Simulation summary

Rb4RuO4 (C2/m) | r²SCAN | mean atomic volume: 21.3 Å^3/atom
Na2ZrTeO6 (R-3) | PBEsol | lattice parameter along the a axis: 5.535 angstrom | unit-cell parameter c: 13.66 angstrom | mass density: 4.961 g/cm^3 | average nearest-neighbor distance: 2.032 angstrom
AuTlI4 (C2/m) | LDA (VWN) | theoretical energy band gap: 0.26 eV
W5TiN6 (P3m1) | rVV10 | electronic DOS in a window of about ±0.4 eV centered on the Fermi energy: 0.589 states/eV per atom
In4Al2NAs5 (P3m1), -2% biaxial strain parallel to (0001) | PET-OMat-S (machine-learned potential) | mean atomic volume: 24.4 Å^3/atom
PbSiC2 (Pmm2) | r²SCAN (remark: doubtful) | mean magnitude of the group velocity on the Fermi surface: 7.162 10⁵ m/s
V2NiAl2B2 (Cmmm), -2% biaxial strain parallel to (001) | PBEsol+DMFT | maximum long-time d-shell magnetic moment in the paramagnetic phase: 0.268 μB | largest instantaneous d-shell magnetic moment: 1.819 μB | mass enhancement m*/m: 1.255
PdSiS (Pca21) | PBEsol+DMFT | maximum long-time d-shell magnetic moment in the paramagnetic phase: 0.000 μB | largest instantaneous d-shell magnetic moment: 0.852 μB
Co6NiTa2Ti2 (P3m1) | BEEF-vdW | heat of formation: -0.16 eV/atom
LiTiPb2O6 (R3) | LDA | theoretical energy band gap: 0.00 eV
Ag3AsO4 (trisilver arsenate) (P-43n), -1% biaxial strain parallel to (001) | PBEsol | mean atomic volume: 14.1 Å^3/atom [measured: unstrained Ag3AsO4 (P-43n): volume 14.31 Å³/atom (diffraction)]
Ag2InAsS4 (Fmm2) | mBEEF (remark: doubtful: it includes the strain energy of another functional's geometry) | energy relative to the I-4 ordering: -2.583 meV atom⁻¹
In2O3 (Pbcn) | MACE-MPA-0 (machine-learned potential) | mean atomic volume: 12.8 Å^3/atom [measured: In2O3 (R-3c): volume 12.61 Å³/atom (diffraction)]
C8H32B6CrO2 (P21/c), at p = 4.5 GPa | r²SCAN (remark: not the ground state; doubtful: the run may have ended in a false, metastable or unconverged electronic or spin state) | hole effective mass m_h* harmonically averaged over directions: 7.899 m₀ | largest local magnetic moment (spin contribution): 1.975 μB
Ti3TaTl2C2 (P3m1) | MACE-MPA-0 (machine-learned potential) | mean atomic volume: 15.8 Å^3/atom
HfTaSi (P-62m) | PET-OMat-S (machine-learned potential) | bulk modulus B_0: 170 GPa
PdPtNi6 (P-6m2), spins ferromagnetic | WC | theoretical energy band gap: 0.00 eV
GaAlBP3 (Cm) | HSE06 | average P-site bond length (first coordination sphere): 2.147 angstrom
NiO2 (nickel(IV) oxide) (P63mc) | LDA | elastic stiffness constant C33: 62.23 GPa | elastic stiffness constant C44: 16.83 GPa | Hill-averaged Poisson ratio: 0.261
Fe9Co2Ni (P4/mmm) | PBEsol | magnetization M: 2.21 μ_B/atom
BaCaSnBiO6 (F-43m), at p = 6 GPa | LDA | mean atomic volume: 13.8 Å^3/atom
ordered Ba0.5Sr0.5AgAs0.5Sb0.5 (Imm2) | LDA (remark: doubtful: it includes the strain energy of another functional's geometry) | heat of formation: -0.81 eV/atom
ScAgLi2 (Fm-3m), on the lattice of ScAgZn2 | SevenNet-l3i5 (machine-learned potential) | polycrystalline shear modulus in the Voigt-Reuss-Hill approximation: 9.90 GPa | isotropic Young's modulus in the Voigt–Reuss–Hill (VRH) scheme: 27.77 GPa | elastic stiffness constant C11: 49.73 GPa | elastic stiffness constant C12: 46.47 GPa | elastic stiffness constant C44: 25.71 GPa | Hill-averaged Poisson ratio: 0.403
Ba2FeTaO6 (barium iron tantalate) (Fm-3m), ordered P4/mmm structure with 100% unlike-atom pairs | PBEsol (remark: not the ground state) | heat of formation: -2.63 eV/atom
Ta3V3In2 (I4mm) | MACE-MPA-0 (machine-learned potential) | heat of formation: 0.07 eV/atom
ordered Sc0.2In0.4Ga0.4N (Imm2) | WC | theoretical minimum direct energy gap: 0.860 eV
ScIrCoGe (F-43m), at p = 20 GPa | optB88-vdW | magnetization M: 0.25 μ_B/atom
K2Cu (P6/mmm) | HSE06 | theoretical energy band gap: 0.00 eV
Au8Ag3 (C2/m), +1.5% biaxial strain parallel to (001) | r²SCAN | theoretical energy band gap: 0.00 eV
TlSe-type In0.5Ga0.5Te, under uniaxial strain of +3% in the [100] direction | PBEsol | mean atomic volume: 29.0 Å^3/atom
3C-SiC (F-43m), +2% biaxial strain in the (111) plane | AM05 | mean atomic volume: 10.7 Å^3/atom [measured: unstrained SiC (F-43m): volume 10.35 Å³/atom (diffraction)]
BiAs3Se6 (P21/m), -1.5% biaxial strain parallel to (001) | r²SCAN | hole effective mass m_h* harmonically averaged over directions: 0.553 m₀ | elastic strain energy: 2.111 meV atom⁻¹ | mean in-plane stress (negative in compression): -0.829 GPa